When Ge2 S1 Se1 (Pmc2₁) is calculated with HSE, the volume is 23.0 Å³ per atom.

We ran HSE on Bi1 Cs1 O2 (C2/c) and found that its volume is 25.3 Å³ per atom.

When Mo2 Na1 S4 (C2/m) is calculated with r²SCAN, the volume is 19.1 Å³ per atom.

We ran r²SCAN on Al1 Ca2 Hg1 (P4/mmm) and found that its volume is 26.3 Å³ per atom.

Experimentally, GeBr2 (P21/c) has a volume of 30.49 Å³/atom (diffraction). When GeBr2 (Pnma) is calculated with r²SCAN, the volume is 31.8 Å³ per atom.

We ran r²SCAN on Co4 Fe5 Si3 (P3m1) and found that its volume is 10.8 Å³ per atom.

Experiment gives As1 I1 Se1 (P21/c) a volume of 30.09 Å³/atom (diffraction). We ran rev-vdW-DF2 on As1 I1 Se1 (Pnma) and found that its volume is 28.9 Å³ per atom.

When Ge2 Na6 Zn1 (C2/m) is calculated with r²SCAN, the volume is 24.7 Å³ per atom.

We ran GGA-PBEsol on germanium antimonide (Fm3̄m) and found that its volume is 23.5 Å³ per atom.

As measured, YTaO4 (P2/c) has a volume of 12.25 Å³/atom (diffraction). We ran HSE on M'-yttrium tantalate and found that its volume is 12.3 Å³ per atom.

We ran r²SCAN on Er4 Hg1 Pb4 Se11 (C2/m) and found that its volume is 27.9 Å³ per atom.

We ran r²SCAN on Mg1 Na1 P1 (P4/nmm) and found that its volume is 21.3 Å³ per atom.